* D03 Fe3Ga: PBEsol atomic volume 11.4 Å3/atom [experiment: Fe3Ga (Pm-3m): volume = 12.45 Å³/atom (diffraction)]
* LiZnVS4 (space group I-4, tetragonal), pressure: 0.5 GPa: MACE-MPA-0+D3(BJ) (machine-learned potential) atomic volume 21.0 Å3/atom
* ordered Ge0.875Si0.125 (space group Pmm2, orthorhombic), (100) biaxial strain, ε = +3%: MS2 atomic volume 23.7 Å3/atom
* Li2PtGa (space group F-43m), +3% biaxial strain in the (110) plane: SevenNet-l3i5 (machine-learned potential) atomic volume 14.5 Å3/atom [experiment: unstrained Li2PtGa (F-43m): volume = 13.97 Å³/atom (diffraction)]
* Al2NP (space group R3m, rhombohedral), (0001) biaxial strain, ε = -0.75%: PBE+D3(BJ) atomic volume 14.7 Å3/atom
* Cu2Cd3P10 (space group R3m), -0.5% uniaxial strain along [1-100]: PBEsol atomic volume 18.8 Å3/atom
* Cd2HgZnS4 (space group P3m1, trigonal), -1% uniaxial strain parallel to [11-20]: PBEsol atomic volume 23.5 Å3/atom
* RhPt (space group R-3m, rhombohedral), (0001) biaxial strain, ε = +1.6%: PBE atomic volume 15.2 Å3/atom
* Sc2O3 (space group R-3c, rhombohedral), -2% uniaxial strain parallel to [0001]: rigid-ion Morse (force field) atomic volume 11.7 Å3/atom [experiment: unstrained Sc2O3 (Ia-3): volume = 11.92 Å³/atom (diffraction)]
* Ru3IrO8 (space group C2/m, monoclinic): GFN1-xTB (tight binding) atomic volume 10.8 Å3/atom
* Lu (space group P63/mmc, hexagonal): PET-OMAD-S (machine-learned potential) atomic volume 27.0 Å3/atom [experiment: volume = 29.50 Å³/atom (diffraction)]
* CdPSe3 (space group R-3), +2% biaxial strain in the (0001) plane: r2SCAN+D3(BJ) atomic volume 25.4 Å3/atom
* cubic PbZrO3 (space group Pm-3m): PBE atomic volume 14.6 Å3/atom [experiment: PbZrO3 (Pbam): volume = 14.27 Å³/atom (100 K, diffraction)]
* HfCrCSi (space group R3m): PBEsol atomic volume 12.8 Å3/atom
* Ga2NP (space group P-6m2, hexagonal): rev-vdW-DF2 atomic volume 18.0 Å3/atom
* Sr7CaZr8O24 (space group Pm-3m): rigid-ion Morse (force field) atomic volume 14.3 Å3/atom
* V3Sb2 (space group R-3m), +1% biaxial strain in the (0001) plane: PBE atomic volume 18.3 Å3/atom
* Ru2CoPdSi8 (space group R-3m, rhombohedral): PBE atomic volume 14.8 Å3/atom
* CsFeS2 (space group Immm), +1.5% uniaxial strain along [010]: r2SCAN atomic volume 30.0 Å3/atom [experiment: unstrained CsFeS2 (Immm): volume = 28.79 Å³/atom (diffraction)]
* NaLuO2 (space group R-3m, rhombohedral): PBE atomic volume 13.6 Å3/atom
* Hf2ZrSiO8 (space group I-4m2, tetragonal), (001) biaxial strain, ε = -0.75%: r2SCAN atomic volume 11.8 Å3/atom
* A15 Ta3Ge (space group Pm-3n, cubic): PBE atomic volume 17.3 Å3/atom
* 4H-GeC (space group P63mc): LDA atomic volume 11.4 Å3/atom
* shandite-type Co3Sn2S2, (11-20) biaxial strain, ε = -1%: PBEsol atomic volume 14.8 Å3/atom [experiment: unstrained Co3Sn2S2 (R-3m): volume = 15.54 Å³/atom (diffraction)]